DFT results

[HSE06+D3(BJ)] XeC₂O₄F₂ (C2/m), at 1 GPa (remark: without LO-TO splitting): top optical phonon = 2419 cm-1
[DFT (PBEsol)] Nb₆MoPd (Cmmm), at 6 GPa: density of states within about 0.2 eV of the Fermi level = 0.775 states/eV per atom
[WC] Mg₂Y₃Al (P3̄m1) (remark: without LO-TO splitting): top optical phonon = 245 cm-1
[HSE06+D3] CdSbO₂F (P2₁/m), -2% uniaxial strain along [010]: computed band gap = 3.11 eV
[r2SCAN+D3(BJ)] Zr3Se2Te4 (P-3m1), -2.25% biaxial strain in the (0001) plane: density of states within about 0.2 eV of the Fermi level = 0.259 states/eV per atom, mean in-plane stress, positive in tension = -2.128 GPa
[hybrid DFT (HSE06)] Ba4RhAg3 (R-3m): density of states within about 0.2 eV of the Fermi level = 0.521 states/eV per atom, shear modulus (Hill average) = 8.62 GPa, Young's modulus (Hill average) = 23.24 GPa, elastic constant C11 = 33.31 GPa, elastic constant C12 = 22.28 GPa, elastic constant C13 = 17.86 GPa
[hybrid DFT (HSE06)] Ti₃HfCN₃ (P4/mmm), +4.5% uniaxial strain along [110]: computed band gap = 0.00 eV
[DFT (r2SCAN)] MgInSnSb (P4mm), -1.5% uniaxial strain along [001]: volume = 25.6 Å³/atom
[DD-PBE0] Ti₄Rh₄Bi₃As (P4̄3m): computed band gap = 1.02 eV
[MACE-MPA-0 (machine-learned potential)] Ni₅SnAs₂ (Immm): bulk modulus = 135 GPa
[MACE-MPA-0 (machine-learned potential)] MoPd₂Cu (I4/mmm): energy of formation = 0.02 eV/atom
[hybrid DFT (HSE06)] SnCd₃S₄ (Pm): energy of formation = -0.56 eV/atom
[PET-OMat-S (machine-learned potential)] CuAsTe (Pbcn) (remark: without LO-TO splitting): top optical phonon = 232 cm-1
[MGGAC] ordered Sn₀.₅Si₂.₅N₄ (Pm), +6.75% shear strain between [010] and [001]: computed band gap = 4.00 eV
[DD-r2SCANH] C₅H₉NO₆S (P1̄), +1.5% uniaxial strain along [001]: computed band gap = 6.87 eV
[PET-OMat-S (machine-learned potential)] HfO₂ (P4₂/nmc), +0.8% uniaxial strain along [110]: volume = 11.3 Å³/atom; vs measured: unstrained HfO2 (P21/c): volume = 11.53 Å³/atom (diffraction)
[DFT (PBEsol)] Hf₃VRh₄ (I4/mmm), on the lattice of Nb3VRh4: density of states within about 0.2 eV of the Fermi level = 0.945 states/eV per atom, spin polarisation near the Fermi level = -3.32 %
[evGW@r2SCAN] Cs₃RhCl₆ (R3̄): computed band gap = 5.39 eV
[DFT-LDA] TaZr₃SnO₁₀ (R3m) (remark: doubtful: it includes the strain energy of another functional's geometry): energy of formation = -3.33 eV/atom
[PET-OMat-S (machine-learned potential)] Ta₄RuCo₄Ni (P4/mmm): lowest optical phonon at the zone centre (negative if imaginary) = 52.87 cm⁻¹
[DFT (PBEsol)] RbLiPtF6 (P312): computed band gap = 2.78 eV
[PET-OMat-S (machine-learned potential)] Ti₃CoPd₂Ge₃ (Amm2), +1% biaxial strain in the (001) plane, other dimensions held: energy relative to the unstrained cell = 3.109 meV/atom, mean in-plane stress, positive in tension = 3.207 GPa
[N12] In₂GaTeSe₂ (Cm): hole mass (harmonic mean over directions) = 0.203 m_e
[MS-PBEl] lonsdaleite Ge, +4.5% biaxial strain in the (11-20) plane (remark: doubtful: the result may have an error that comes from the set-up or the analysis): energy relative to the unstrained cell = 47.38 meV/atom